Formula  Symmetry  Case  Theory  Computed band-gap energy [eV]  experiment
10H-zinc sulfide  -  -1.5% strain applied along the [11-20] axis  PBE0@PBE  4.05  unstrained ZnS (phase not stated): band gap = 3.66 eV (direct, bulk)
V3Ge  P63/mmc  -  DFT (r2SCAN)  0.00  V3Ge (A15, Pm-3n): band gap = 0 eV (a metal, no gap)
BeBrCl  Pbam  -1% strain applied along the [001] axis  HSE06@PBE  6.87  -
beta-Zr2N2S  -  applied [1-100]–[11-20] shear of +1.5%  HSE06@PBE  1.64  Zr2N2S (P63/mmc): optical gap = 2.9 eV (film, nanostructure, 99 nm, ellipsometry)
InAl2PAs2  Imm2  -  HSE06@PBE  2.07  -
ordered AgCl0.6I0.4  Immm  under biaxial strain of +3% in the (001) plane  HSE06@PBE  1.77  -
Ti3Mo5N8  Pmm2  -1.5% strain applied along the [001] axis  DFT-PBE  0.00  -
InGaAlAs3  P3m1  on the lattice of InGaAlSb3  RPBE  0.00  -